Computed values

compound, symmetry, system, theory, calculated energy gap [eV], observed
In4B2As3Sb3, P3m1, -, GGA-PBEsol, 0.00, -
ordered GaP₀.₅As₀.₂₅Sb₀.₂₅, "P-42m, #111", -, r²SCAN, 0.62, -
CaPdSb₂O₆, "R3, #146", -, HISS, 2.70, -
Cu₂VTe₃S, "Cm, #8", -, r2SCAN+D3(BJ), 0.00, -
Mg2HfO4, Fd-3m, at 8 GPa, GLLB-SC, 8.16, -
Ca₂ZnTe₂S, "Immm, #71", -, optB88-vdW, 0.61, -
ZrCoNiSi₂, "I-4m2, #119", uniaxially strained by +2% along [001], HSE, 0.00, -
PRhF₆, "R-3, #148", -, HSE, 3.43, -
TlSiP, "R3m, #160", lattice fixed to that of AlSiP, HSE, 0.66, -
HfRuI₆, "P-31m, #162", under biaxial strain of +0.75% in the (0001) plane, LDA+SOC, 0.96, -
BeHg₃Se₂Te₂, "Cmm2, #35", -, HSE, 0.78, -
AgAl7, P4/mmm, -, HSE, 0.00, -
AlB₂As₂Sb, "P3m1, #156", -, HISS, 1.29, -
beta-gallium selenide, -, uniaxially strained by -1.5% along [1-100], rVV10, 0.49, unstrained GaSe (P63/mmc): band gap = 2.0 eV
Sc₂Ir₃Zn, "P-3m1, #164", -, HISS+SOC, 0.00, -
Ni₃Sb, "P6₃/mmc, #194", -, BEEF-vdW, 0.00, -